crystal, space group, system, method, remark, result, experiment
two-atom system of uncharged K and Ca in free space, -, "lowest-energy state found, zero impact parameter, as a function of c.m. collision energy", scalar-relativistic ωB97M-V, not checked against measurements, distance of closest approach (at 1000 eV) 0.4739 Å; distance of closest approach (at 3000 eV) 0.308 Å, -
(100) silicon with a 2×1 dimer reconstruction and every dimer atom singly Cl-terminated, -, "etch step (*Si)2SiCl2 + H2O(g) → (*Si)SiCl2(OH) + *SiH (H2O breaking the Si-Si back bond; once the site has reacted with 1 Cl2), cell area 1.18 nm²", HSE06-D3(BJ)//r2SCAN+rVV10 with a CCSD(T) cluster correction, not checked against measurements; includes the strain of a crowded layer, adsorption energy before reaction (negative if bound) -0.13 eV; reaction energy (from the separated reactants to the product) -1.57 eV, -
"N2 adsorbed on Ge(100)-(2×1), with one H on each dimer atom", -, "coverage 0.78 per nm², intact", r2SCAN+rVV10, -, deformation energy of the surface 0.00 eV; deformation energy of the adsorbate 0.00 eV; interaction energy of the deformed adsorbate and surface -0.12 eV; nonlocal dispersion term of the adsorption energy -0.10 eV; zero-point energy change on adsorption 0.02 eV; highest harmonic wavenumber of the adsorbate 2420 cm-1, -
NbIr, P4/mmm, -, r²SCAN, the lattice has imaginary phonons at 295 K in one or more functionals, lattice constant a 2.862 Å; lattice constant c 3.868 Å, "a = 2.85, c = 3.861 Å (diffraction)"
CHNC(CH3)NC* dissociation to CNC(CH3)NC* + H* at the (111) surface of nickel, -, -, harmonic transition-state theory on rev-vdW-DF2, this method missed its lab check on barriers, "log10 of the forward rate constant in s⁻¹ (200 °C) 13.0; log10 of the forward rate constant in s⁻¹ (300 °C) 13.1; log10 of the forward rate constant in s⁻¹ (400 °C) 13.1; log10 of the backward rate constant in s⁻¹ (300 °C, per site at unit coverages) 5.4", -
BN, F-43m, "vacancy of N, charge 0, spin 1/2, about D2d symmetry, nucleus: B with 4 N at 1.56 Å, 2.52 Å from the atom with the most spin, mean of 8 alike", HSE06, -, quadrupole coupling eQVzz/h of ¹¹B 0.06 MHz; net spin on the atom (in its Voronoi cell) 0.008 electrons; net s spin on the atom (in its PAW sphere) 0.002 electrons; net p spin on the atom (in its PAW sphere) 0.005 electrons, -
alpha-alumina, R-3c, "V_O-Ge_Al associate, charge 0, spin 1/2, about C1 symmetry, nucleus: O with 3 Al at 1.81 to 1.92 Å, 2.31 Å from the atom with the most spin", HSE06, -, principal ¹⁷O hyperfine value (smallest in size) -26.4 MHz; principal ¹⁷O hyperfine value (middle in size) -26.6 MHz; principal ¹⁷O hyperfine value (largest in size) -45.6 MHz; core-polarization part of the isotropic ¹⁷O hyperfine coupling 4.54 MHz, -
"gallium-doped Hf0.5Zr0.5O2 in the polar Pca2_1 phase, Ga on 6.25% of cation sites with compensating V_O on 1.56% of O sites", -, "(001) layer, -2% biaxial strain, one quasi-random Hf15Zr15Ga2O63 structure, lowest polarization-inversion path found with no constraint on the path, 32 formula units", r2SCAN+rVV10, -, volume per cation site (at the transition state) 32.44 Å³; calculated band gap (at the transition state) 4.0 eV, -
"ZrCp(NMe2)3 adsorbed on hydroxylated monoclinic HfO2(-111), with 2.3 terminal OH and 2.3 bridging OH per nm²", -, "adsorbed without dissociation, 0.76/nm²", ωB97M-V//r2SCAN+rVV10, not checked against measurements, adsorption energy (negative if bound) -1.71 eV, -
ionizing collision of an electron with a free GaF2I molecule producing GaFI + F⁺ + 2e, -, -, B2GP-PLYP-D3(BJ)//ωB97X-D3(BJ), not checked against measurements, thermochemical threshold energy at 0 K 22.45 eV, -
oxygen vacancy (V_O) in amorphous gallium zinc oxide with Ga:Zn = 1:5, -, "150-atom cell, configuration 4", DD-PBE0 + transition-state theory with r2SCAN prefactors, a learned potential made the glass; not checked against measurements, "log10 of the defect's diffusivity in cm²/s (at 100 °C, Fermi level at the conduction band minimum, with trapping at charge 0) -36.3; log10 of the defect's diffusivity in cm²/s (at 200 °C, Fermi level at the conduction band minimum, with trapping at charge 0) -28.7; log10 of the defect's diffusivity in cm²/s (at 300 °C, Fermi level at the conduction band minimum, with trapping at charge 0) -23.7; log10 of the defect's diffusivity in cm²/s (at 400 °C, Fermi level at the conduction band minimum, with trapping at charge 0) -20.2", -
reaction Ru(dmbd)(CO)3* → Ru(CH3C(CH)C(CH2)CH3)(CO)3* + H* on Ru(0001) precovered with 3.8 NH per nm², -, "1.59 nm² cell, dmbd: 2,3-dimethylbutadiene", rev-vdW-DF2, this method missed its lab check on clean surfaces' barriers; DFT didn't follow the whole path, "activation barrier from the adsorbed reactant 0.60 eV; energy of the transition state relative to the gas-phase reactant -2.53 eV; energy of the transition state less that on the clean surface, both relative to the gas 0.96 eV", -
hexagonal AlN (aluminum nitride), P63mc, "primary knock-on aluminum atom, one trajectory in a 192-atom wurtzite supercell at 0 K, primary knock-on atom bound to 4 N and given 61.6 eV of kinetic energy, impulse approx. 3° from [11-20] and 33° from aiming at a bonded neighbour, launch line offset 0.2 Å from the Al atom 3.1 Å ahead", HSE06 on r2SCAN geometries, not checked against measurements, potential energy over the perfect crystal's (at the trajectory's highest frame) 44.72 eV, -
amorphous Ga2O3, -, "O atom (bonded to 3 Ga; 3.65 Å from the defect) at an O vacancy (charge +2; the missing O was bonded to 3 Ga; nearest metals Ga at 1.9 Å, Ga at 2.1 Å, Ga at 2.3 Å, Ga at 3.0 Å and Ga at 3.1 Å)", r²SCAN, "not checked against measurements; a learned potential made the glass; includes a lasting rearrangement of the glass; without the cell's charged background, about 0.2 eV higher per unit of positive charge; with the core hole its sign may differ", initial-state O 1s binding-energy shift (relative to its element's mean in the defect-free film) 0.26 eV; initial-state O 1s binding-energy shift (relative to the same atom without the defect) -0.17 eV, -
rutile tin dioxide, -, "vanadium substitutional on tin, charge +1, atom: O with 1 V at 1.88 Å and 2 Sn at 2.14 to 2.15 Å, 1.9 Å from the defect", HSE06 ΔSCF on r2SCAN geometries, such values missed their lab check, core-level O 1s binding-energy shift (relative to the perfect crystal) 0.31 eV, -
a-InGaO (In:Ga = 1:5), -, "O atom (bonded to 1 In and 2 Ga at 1.86 to 2.14 Å), defect-free, melt-quenched sample 2", LAK on r2SCAN geometries, "such values missed their lab check; a learned potential made the glass; the sign means little, as η is near 1", quadrupole coupling C_Q of ¹⁷O 5.19 MHz, -
HfO2 in the orthorhombic Pbcn structure with 12.5% Ga and 12.5% Nb substitution on the cation sublattice, -, "stress-free, Hf24Ga4Nb4O64 SQS supercell, one configuration", PBEsol, not checked against measurements, energy relative to the polar Pca21 phase 7.7 meV per formula unit, -
two-atom system of uncharged Br and Sb in free space, -, "lowest electronic state found, classical scattering, repulsive part of the potential, vs. center-of-mass energy", scalar-relativistic CCSD(T), not checked against measurements, momentum-transfer cross section (at 100 eV) 5.14 Å²; momentum-transfer cross section (at 300 eV) 3.19 Å²; momentum-transfer cross section (at 1000 eV) 1.78 Å²; momentum-transfer cross section (at 3000 eV) 0.925 Å², -
gas-phase reaction Sn(NMe2)3(OH) → Sn(NMe2)3 + OH, -, -, a collision-limit estimate on ωB97M-V//PBE0-D3(BJ), not checked against measurements, log10 of an upper bound on the high-pressure rate constant in s⁻¹ (200 °C) -22.8; log10 of an upper bound on the high-pressure rate constant in s⁻¹ (300 °C) -15.8; log10 of an upper bound on the high-pressure rate constant in s⁻¹ (400 °C) -10.9, -
Ru substituting for one Rh atom 4.5 Å beneath the stepped Rh(211) surface, -, -, BEEF-vdW on rescaled rev-vdW-DF2 geometries, the same calculation in rev-vdW-DF2 missed its lab check on pure metals, "substitution energy (Ru taken from solid Ru, Rh returned to solid Rh) 0.06 eV", -
Ta(NH)F3* decomposition to TaF3* and NH* over the N-terminated (10-11) facet of epsilon-TaN, -, -, r2SCAN+rVV10//rev-vdW-DF2, this method puts whole depositions too far uphill, reaction energy (each species adsorbed separately) 0.14 eV, -
polar orthorhombic (Pca21) ZrO2 with Ge on 6.25% of the cation sites, -, "biaxially strained (0%) (001) film, one Zr30Ge2O64 special quasi-random supercell, monodomain state, direction 1 the long axis and direction 3 the polar axis, with P measured from fluorite", r²SCAN, not checked against measurements, "piezoelectric constant d33,f of a clamped film (along its normal) -4.61 pm/V", -
"free-standing (101)-oriented anatase TiO2 film (I41/amd, 4 cation layers thick)", -, "2×1 lateral supercell (A = 39 Å²), top and bottom surfaces each carrying 5 H2O", one-shot HSE06 on r2SCAN+rVV10 orbitals and geometries, not checked against measurements; some molecules are loosely bound and turn easily; sensitive to the arrangement of H; one-shot gaps come out too wide in this compound; the k-mesh can miss a band edge, "electron affinity (from the bulk band edge, mean of both faces) 3.59 eV", -
cubic MgO (magnesium oxide), Fm-3m, "Co_Mg defect, uncharged, 3 unpaired e⁻", HSE06 (partly with r2SCAN force constants) + T-matrix, not checked against measurements; leaves out scattering by the defect's spin or reorientation, resonant phonon-scattering frequency 5.2 THz, -